First-principles data

MACE-MPA-0 (machine-learned potential) run on Nb₄VC₂N₃ (space group P-6m2, no. 187) finished: bulk modulus = 356 GPa
PET-OMat-S+D3(BJ) (machine-learned potential) run on CuZnInSe₃ (space group Cm, no. 8) finished: bulk modulus = 60 GPa
GGA-PBEsol run on Pb₃ZnSn₂S₆ (space group C2/m, no. 12) finished: bulk modulus = 44 GPa
GGA-PBEsol run on Cd₄MgBeS₂Se₄ (space group Cm, no. 8) finished: bulk modulus = 56 GPa
LDA run on RbAlPH (space group P6₃mc, no. 186) finished: bulk modulus = 45 GPa
GGA-PBEsol run on ZrNiCuAl (space group P6₃mc, no. 186) finished: bulk modulus = 151 GPa
SevenNet-l3i5 (machine-learned potential) run on Ta₂NbB₄ (space group Immm, no. 71) finished: bulk modulus = 279 GPa
GGA-PBEsol run on CoPdNi₂ (space group R3m, no. 160) finished: bulk modulus = 219 GPa
GGA-PBEsol run on ordered HgS₀.₂₅Te₀.₇₅ (space group Cm, no. 8) finished: bulk modulus = 44 GPa
PET-OMat-S+D3(BJ) (machine-learned potential) run on KBaBi (space group F-43m, no. 216) finished: bulk modulus = 20 GPa
MACE-MPA-0 (machine-learned potential) run on CsRbOsO₄ (space group I-4, no. 82) finished: bulk modulus = 18 GPa
PET-OMat-S (machine-learned potential) run on V2Os (space group P-3m1) finished: bulk modulus = 255 GPa
PET-OMAD-S (machine-learned potential) run on Hf₂Ti₃Pt (space group R-3m, no. 166) finished: bulk modulus = 116 GPa
GGA-PBEsol run on LiPtGa₂ (space group Fm-3m, no. 225) finished: bulk modulus = 119 GPa
GGA-PBEsol run on PtNiCuAl₃ (space group P3m1, no. 156) finished: bulk modulus = 168 GPa
GGA-PBEsol run on ordered HgS₀.₈Te₀.₂ (space group I-4, no. 82) finished: bulk modulus = 55 GPa
PET-OMat-S (machine-learned potential) run on WMo₂C₃ (space group Amm2, no. 38) finished: bulk modulus = 355 GPa
SevenNet-0 (machine-learned potential) run on MgTa₂O₆ (space group C2/m, no. 12) finished: bulk modulus = 108 GPa; vs experiment: MgTa2O6 (P42/mnm): bulk modulus = 205.8 GPa (powder, high-pressure synchrotron X-ray diffraction)
LDA run on Cs₂CdZrO₄ (space group I-4, no. 82) finished: bulk modulus = 49 GPa
GGA-PBEsol run on LaIrGe (space group P63/mmc) finished: bulk modulus = 113 GPa
GGA-PBEsol run on Na₂YAgBr₆ (space group R3, no. 146) finished: bulk modulus = 12 GPa
PET-OMat-S (machine-learned potential) run on ordered HgS₀.₂₅Se₀.₂₅Te₀.₅ (space group Amm2, no. 38) finished: bulk modulus = 38 GPa
PET-OMAD-S (machine-learned potential) run on AlAs finished: bulk modulus = 67 GPa; vs experiment: bulk modulus = 77 GPa (zincblende)
PET-MAD-S 1.6 (machine-learned potential) run on Pb3SnSe2Te2 (space group R3m) finished: bulk modulus = 41 GPa